DFT results

Crystal & Symmetry & Case & Method & Remark & Result & experiment \\
\hline
WMoSe$_4$ & #187 & external pressure of 1.5 GPa & rev-vdW-DF2 & - & calculated E$_g$^dir 1.323 eV & WMoSe4 (alloy, P63/mmc) at ambient pressure: smallest direct gap = 1.56 eV (optical absorption at room temperature) \\
MoSi2-type AlAu$_2$ & - & -1% uniaxial deformation along [001] & PBEsol & without LO-TO splitting & ω$_{max}$(Γ) 197 1/cm & - \\
VMoC$_2$ & #164 & - & PBEsol & - & N(E) within ~0.2 eV of E$_F$ 0.722 states/eV per atom; Fermi-surface average of v$_F$ 3.125 10⁵ m/s & - \\
SnGeO$_2$ & - & ultrathin sheet & RPBE & - & calculated bandgap energy 2.2 eV & - \\
marcasite FeS$_2$ & - & +1% (001) biaxial strain & PBEsol & - & calculated bandgap energy 0.7 eV & - \\
PbTiBa$_2$O$_6$ & #123 & - & PBEsol & - & E$_f$ -2.4 eV atom⁻¹ & - \\
GeSc$_2$Se$_2$Te$_2$ & #119 & +0.8% (001) biaxial strain & PET-OMat-S (machine-learned potential) & - & E(ε) − E(0) 1.478 meV atom⁻¹; mean in-plane stress (negative in compression) 1.080 GPa & - \\
MgZn5O6 & Cm & +2.4% uniaxial strain along [001] & rigid-ion Morse (force field) & - & E(ε) − E(0) 2.310 meV atom⁻¹; uniaxial stress σ (positive in tension) 2.689 GPa & - \\
HfTiO4 & P-4m2 & at 3 GPa & HSE06 & - & calculated bandgap energy 4.0 eV & HfTiO4 (orthorhombic, Pbcn): optical gap = 3.42 eV (film, as deposited, indirect allowed transition, XPS Hf:Ti 0.48:0.52, optical absorption) \\
MgS & #186 & - & r2SCAN+D3(BJ)-ATM & - & average volume per atom 22 Å³ per atom & MgS (Fm-3m): volume = 17.61 Å³/atom (diffraction) \\
SnNiPF & P4/mmm & - & HSE06 & - & largest local spin magnetic moment μ$_{spin}$ 1.030 Bohr magnetons & - \\
MoS$_2$ & - & ultrathin sheet, uniaxial ΔL/L$_0$ = -1.6% along the in-plane direction orthogonal to a shortest lattice vector & PBEsol & - & electron affinity 4.0 eV & - \\
Cd$_4$SSe$_3$ & #10 & external pressure of 6 GPa & optB88-vdW & - & average volume per atom 22 Å³ per atom & - \\
PbRe$_2$ & #139 & - & PET-OMAD-S (machine-learned potential) & doubtful: the cell is unstable against strain in DFT & C11 296.2 GPa; C12 112.5 GPa; C13 87.91 GPa; C33 171.6 GPa; C44 -22.30 GPa & - \\
Ca3Co3Sb4 & I-42d & - & PBE & - & net magnetic moment μ 0.0 μB per atom & - \\
GaS & - & ultrathin sheet, uniaxial ΔL/L$_0$ = +1.5% along the in-plane direction orthogonal to a shortest lattice vector & PBEsol & - & calculated bandgap energy 2.4 eV & - \\